Computed values

formula & space group & system & functional & remark & result & observed \\
\hline
RbAgC₂ & P4/mmm & - & DFT-LDA & - & formation energy per atom 0.6 eV atom⁻¹ & - \\
Zr2In2N & R-3m & - & r²SCAN+SOC & - & cell volume per atom 19 Å³/atom & - \\
RbTlS & P3m1 & - & HSE06 hybrid DFT & - & calculated E_gap 2.2 eV & - \\
Bi₄SeTe₅ & C2/m & - & rev-vdW-DF2 & - & formation energy per atom -0.3 eV atom⁻¹ & - \\
MgZn3S2Te2 & C2 & +1.6% uniaxial strain along [100] & PET-OMat-S (machine-learned potential) & without LO-TO splitting & highest-frequency Γ mode without LO–TO splitting 332 cm-1 & - \\
GaAlAsSb & Pmm2 & at 4.5 GPa & GAM & - & cell volume per atom 26 Å³/atom & - \\
half-Heusler ZrPtSn & - & - & DFT (PBEsol) & - & lowest ω_opt(Γ) (< 0 if imaginary) 167.9 cm-1; κl,avg (300 K) 16.75 W/mK; κl,avg (300 K, no isotope scattering) 17.59 W/mK & - \\
TaRh2Ni & P4/mmm & - & HSE06 hybrid DFT & - & formation energy per atom -0.6 eV atom⁻¹ & - \\
mohite (dicopper tin trisulfide) & - & at 6 GPa & DFT (PBEsol) & - & unit-cell edge length a 6.456 Å; unit cell dimension b 11.17 Å; unit cell dimension c 6.468 Å; density 5.173 g/cm^3; mean nearest-neighbour (NN) spacing 2.243 Å; shortest Sn–neighbor distance in the first coordination shell 2.379 Å & Cu2SnS3 (Cc): a = 6.653, b = 11.537, c = 6.665 Å (single crystal, single-crystal X-ray diffraction, on the paper's own axes); Cu2SnS3 (monoclinic, Cc) at ambient pressure: density 4.708 g/cm³ (X-ray density) \\
NiCu₃Ga₂ & P3̄m1 & - & r2SCAN meta-GGA & - & density 8.564 g/cm^3; mean nearest-neighbour (NN) spacing 2.536 Å; unit-cell edge length a 2.666 Å; unit cell dimension c 12.24 Å; mean Ga-site bond distance (CN = 12) 2.630 Å & - \\
TiMoGe₂ & Imm2 & - & DFT (PBEsol) & - & lowest ω_opt(Γ) (< 0 if imaginary) 64.72 cm-1 & - \\
ScAl₃N₄ & Amm2 & -1.6% uniaxial strain along [010] & DFT (PBEsol) & - & cell volume per atom 11 Å³/atom & - \\
CrTi₂SiC₄ & P3m1 & - & TM & - & formation energy per atom 0.0 eV atom⁻¹ & - \\
ZnGa2Te4 & R-3m & - & HSE06+D3(BJ) & - & cell volume per atom 28 Å³/atom & - \\
BaPt₂Cu₂ & I4/mmm & - & SevenNet-0 (machine-learned potential) & - & elastic stiffness c11 133.0 GPa; elastic stiffness c12 52.49 GPa; elastic stiffness c13 86.29 GPa; elastic stiffness c33 112.4 GPa; elastic stiffness c44 -33.79 GPa & - \\
InSbSe₂ & P4/mmm & - & PBEsol+D3(BJ) & - & cell volume per atom 24 Å³/atom & - \\
Zn3SSe2 & I-4m2 & - & DFT (PBEsol) & without LO-TO splitting & highest-frequency Γ mode without LO–TO splitting 295 cm-1 & - \\
Na₂La₄Ta₂S₁₁O & P1 & - & HSE06 hybrid DFT & - & calculated E_gap 2.3 eV & - \\
Cd₃Mn₂SeTe₄ & I4̄m2 & - & CAM-B3LYP & not the ground state & net spin moment 1.0 μB per atom & - \\
Na2TeI6 & P-31m & - & MACE-MPA-0+D3(BJ) (machine-learned potential) & without LO-TO splitting & highest-frequency Γ mode without LO–TO splitting 153 cm-1 & - \\
LaNbS₄ & C2/c & - & DFT (PBEsol) & without LO-TO splitting & highest-frequency Γ mode without LO–TO splitting 416 cm-1 & - \\
Cd₂HfO₄ & C2/m & +2.25% biaxial strain in the (001) plane & MS-PBEl & - & cell volume per atom 15 Å³/atom & - \\
YBiOS₂ & Ima2 & - & r²SCAN+D3(BJ) & - & directionally averaged hole effective mass (harmonic mean) 0.633 m₀ & - \\
Al₂PAs & R3̄m & +1.6% biaxial strain in the (0001) plane & GFN1-xTB (tight binding) & - & cell volume per atom 17 Å³/atom & - \\